Computed values

With r²SCAN, we obtain for tetragonal Pd2Pt9Ag (space group P4/mmm) a mean atoms-in-molecules (AIM) basin volume for Pd of 13.5 Å3, a mean atoms-in-molecules (AIM) basin volume for Pt of 16.0 Å3 and a mean atoms-in-molecules (AIM) basin volume for Ag of 13.2 Å3.
With r²SCAN, we obtain for orthorhombic Ba2In2O5 (space group Pmm2) a hole effective mass along the c axis of 0.43 m0 and an a-axis hole effective mass of 0.50 m0.
With HSE06, we obtain for monoclinic Na2Li2MnO4 (space group C2/m) a maximum absolute local magnetic moment on Mn (atomic-sphere integration) of 2.71 μB.
Calculations on LaRh (space group Pnma) with r²SCAN yield a width of the hyperbolic frequency range of 0.00 eV and an average interband ε₂ between 800 and 2500 nm of 39.
With r²SCAN, we obtain for LiYW2O8 (space group P2/c) an energy separation between the two highest valence bands of 0.00 eV.
Calculations on monoclinic C14H12CdN4OS2 (space group C2/c) with r²SCAN+rVV10 yield a shortest N–H bond length of 1.02 Å, a shortest C–H bond length of 1.08 Å, a shortest C–N bond length of 1.17 Å, a minimum C–C interatomic distance of 1.39 Å, a shortest C–O bond length of 1.39 Å and a shortest C–S bond length of 1.64 Å.
Calculations on orthorhombic Cu2BS3 (space group Cmc21) with r²SCAN yield a σ_abs/V for a small spherical nanoparticle in water at λ = 400–700 nm of 3.7 μm²/μm³ and a σ_abs/V for a small spherical nanoparticle in water at λ = 700–1350 nm of 23 μm²/μm³.
Calculations on tetragonal RuSbO4 (space group I41md) with r²SCAN yield an electron occupation of the 4d subshell per ruthenium atom of 6.2, a Ru 4d-band center vs. VBM (occupied states) of -2.64 eV, an electron occupation of the 5s subshell per antimony atom of 0.8, a Sb 5s-band center vs. VBM (occupied states) of -9.92 eV, an electron occupation of the 5p subshell per antimony atom of 1.1 and a Sb 5p-band center vs. VBM (occupied states) of -7.38 eV.
With r²SCAN+rVV10, we obtain for orthorhombic Sr3Pd4Sb4 (space group Pmmm) a strontium 4d density of states at the Fermi energy per eV per strontium atom of 0.22, a palladium 4d density of states at the Fermi energy per eV per palladium atom of 0.17, an antimony 5s density of states at the Fermi energy per eV per antimony atom of 0.022 and an antimony 5p density of states at the Fermi energy per eV per antimony atom of 0.37.
With r²SCAN, we obtain for rhombohedral KTlO2 (space group R-3m) a ∂Eg/∂p of 39.0 meV/GPa, a computed hydrostatic deformation potential of the gap (dE_g/dlnV) of -3.30 eV, a computed volume deformation potential of the minimum direct band gap of -3.81 eV and a bulk modulus of 84.8 GPa.
With r²SCAN+rVV10, we obtain for monoclinic Sn4AsTeSe2 (space group P2/m) a lightness in the CIE L*a*b* color space of 87, a colour parameter a* of 0.00, a b* of 2 and a C*ab of 2.
Calculations on tetragonal Fr2HgPdCl6 (space group I4/mmm) with r²SCAN+rVV10 shifted to the HSE06 gap yield a refractive index n (λ → ∞) of 2.07, an ε∞ of 4.27, a n at 589 nm of 2.29, a birefringence in the long-wavelength limit of 0.143, a refractive-index anisotropy at 589 nm of 0.344 and a direct absorption onset at α = 1 μm⁻¹ of 2.53 eV.
Calculations on monoclinic Rb2Na4ZnSn2 (space group C2/m) with r²SCAN yield a ΔEf of -0.14 eV/atom.
Calculations on cubic Sc6Ti7Ni16 (space group Fm-3m) with r²SCAN yield an interband contribution to ε2 at 0.5 eV of 82, an interband contribution to ε2 at 0.75 eV of 70, an interband contribution to ε2 at 1 eV of 51, an interband contribution to ε2 at 1.25 eV of 32, an interband contribution to ε2 at 1.5 eV of 20 and an interband contribution to ε2 at 2 eV of 28.
Calculations on tetragonal LaPd8Au4 (space group I4/mmm) with r²SCAN yield an unscreened plasma frequency of 3.51 eV, a Fermi-surface rms average of vF of 4.04 ×10⁵ m/s, a product of resistivity and mean free path of 18.2 ×10⁻¹⁶ Ω m², a lowest free-carrier plasma energy of 3.29 eV, a largest intraband plasma frequency of 3.92 eV and a resistivity scaling figure of merit ρλ for the best axis of 15.3 ×10⁻¹⁶ Ω m².
Calculations on orthorhombic Ti6AuGa5 (space group Immm) with r²SCAN yield an electronic density of states N(EF) with SO coupling of 0.46 per eV per atom.
With HSE06, we obtain for monoclinic LiDyW2O8 (space group P2/c) (remark: 4f levels left out) a computed bandgap energy of 5.11 eV.
Calculations on tetragonal PrNiSb2 (space group P4/nmm) with r²SCAN yield an interband contribution to ε2 at 0.5 eV of 91, an interband contribution to ε2 at 0.75 eV of 49, an interband contribution to ε2 at 1 eV of 32, an interband contribution to ε2 at 1.25 eV of 23, an interband contribution to ε2 at 1.5 eV of 14 and an interband contribution to ε2 at 2 eV of 10.
Calculations on orthorhombic Y4CuS2 (space group Cmcm) with r²SCAN yield a lightness in the CIE L*a*b* color space of 67, a colour parameter a* of 1, a b* of 5 and a C*ab of 5.
With r²SCAN, we obtain for tetragonal Cs2Th(AsO4)2 (space group I41/amd) an electron occupation of the 5p subshell per cesium atom of 6.0, a Cs 5p-band center vs. VBM (occupied states) of -6.29 eV, an electron occupation of the 6d subshell per thorium atom of 1.3, a Th 6d-band center vs. VBM (occupied states) of -2.81 eV, an electron occupation of the 5f subshell per thorium atom of 0.6 and a Th 5f-band center vs. VBM (occupied states) of -1.75 eV.
With r²SCAN, we obtain for tetragonal MgPtAuIn (space group P4mm) an interband contribution to ε2 at 0.5 eV of 33, an interband contribution to ε2 at 0.75 eV of 50, an interband contribution to ε2 at 1 eV of 43, an interband contribution to ε2 at 1.25 eV of 25, an interband contribution to ε2 at 1.5 eV of 16 and an interband contribution to ε2 at 2 eV of 17.
With r²SCAN, we obtain for YRh4B4 (space group P42/nmc) (remark: metallic, and in good metals electrons carry most of the heat) an electronic heat conductivity λe at 300 K by the Wiedemann–Franz–Lorenz law of 9.9 W/m·K, a K/G of 2.40, a vl of 6.62 km/s, a shear wave velocity of 3.42 km/s, a mean sound velocity vm of 3.83 km/s, a θD of 504 K and a κph,min of 1.5 W/m·K. Experimentally, YRh4B4 (P42/nmc) has a Debye temperature of 505 K (calorimetric, low-temperature specific heat).
With r²SCAN, we obtain for hexagonal Ni3RuIr3 (space group P63/m) a mean atoms-in-molecules (AIM) basin volume for Ni of 10.2 Å3, a mean atoms-in-molecules (AIM) basin volume for Ru of 12.5 Å3 and a mean atoms-in-molecules (AIM) basin volume for Ir of 15.2 Å3.
With r²SCAN, we obtain for orthorhombic BaYAuSi3 (space group Fmmm) a wavelength of the reflectance dip of 420 nm and a dip reflectance of 42 %.
Calculations on monoclinic CsAg3S2 (space group C2/m) with r²SCAN yield a stiffness matrix element C44 of 15.1 GPa, a stiffness matrix element C55 of 13.7 GPa, a stiffness matrix element C66 of 9.8 GPa, a stiffness matrix element C15 of -3.6 GPa, a stiffness matrix element C25 of 3.7 GPa and a stiffness matrix element C35 of 3.3 GPa.
With r²SCAN+rVV10, we obtain for trigonal Bi3Te2Se (space group P-3m1) an interband contribution to ε2 at 3 eV of 20 and an interband contribution to ε2 at 5 eV of 2.6.
With r²SCAN, we obtain for rhombohedral CaSc2Co9 (space group R-3m) a minimum Co–Co interatomic distance of 2.40 Å, a shortest Sc–Co bond length of 2.82 Å and a shortest Ca–Co bond length of 2.86 Å.
Calculations on tetragonal Ti5PdZn2 (space group I4/mmm) with r²SCAN yield a bare Drude plasma energy of 3.12 eV, a minimum unscreened plasma energy over polarizations of 0.91 eV, a lowest bulk plasmon energy of 14.19 eV, a −ε′/ε″ (633 nm) of 0.19, a solar absorptance at zero transmittance of 40 % and a T_vis of a 10 nm film of 28 %.
With r²SCAN, we obtain for tetragonal NiCu6Ga (space group I4/mmm) an interband contribution to ε2 at 3 eV of 7.7 and an interband contribution to ε2 at 5 eV of 7.5.
With r²SCAN+rVV10, we obtain for rhombohedral RbTmSeS (space group R3m) a mean atomic volume of 27.6 A^3/atom.
With r²SCAN, we obtain for triclinic Cu3(AsO4)2 (space group P-1) a compression modulus of 68 GPa.
Calculations on cubic PtAsSe (space group P213) with r²SCAN yield a σ_abs/V for a small spherical nanoparticle in water at λ = 400–700 nm of 11 μm²/μm³ and a σ_abs/V for a small spherical nanoparticle in water at λ = 700–1350 nm of 10 μm²/μm³.